DFT results

Within r²SCAN, rock salt ZrN is found to have a formation energy per atom of -1.94 eV/atom. Experiment gives ZrN (Fm-3m) a formation enthalpy of -372 kJ/mol (298 K).
Within r2SCAN+rVV10, triclinic Sn₂Ta₂O₇ (P1) is found to have a formation energy per atom of -2.50 eV/atom.
monoclinic Ir₆BeGa₄Al (P2₁) was studied in r²SCAN, where its formation energy per atom equals -0.48 eV/atom.
Fe26Pt3 (R-3m) was studied in r²SCAN, where its formation energy per atom equals -0.10 eV/atom.
Within HSE06, tetragonal Ge₂SiO₆ (P4₂/mnm) is found to have a formation energy per atom of -2.03 eV/atom.
Within r2SCAN+rVV10, rhombohedral TiBrCl (R3m) is found to have a formation energy per atom of -1.60 eV/atom.
orthorhombic Pt₄InGe₃ (Cmc2₁) was studied in r²SCAN, where its formation energy per atom equals -0.51 eV/atom.
Mg4Zn2As3N9 (Cmc21) was studied in HSE06, where its formation energy per atom equals -0.37 eV/atom.
hexagonal Zr₃Ta₂Zn₃C (P6₃/mcm) was studied in PBEsol, where its formation energy per atom equals -0.33 eV/atom.
monoclinic Ba₂(O₂)₅ (C2/m) was studied in r2SCAN+rVV10, where its formation energy per atom equals -1.07 eV/atom.
Within r2SCAN+rVV10, cubic Sm₂Ge₂O₇ (Fd-3m) is found to have a formation energy per atom of -2.85 eV/atom.
Within r2SCAN+rVV10, SrAlSbO (P63mc) is found to have a formation energy per atom of -1.88 eV/atom.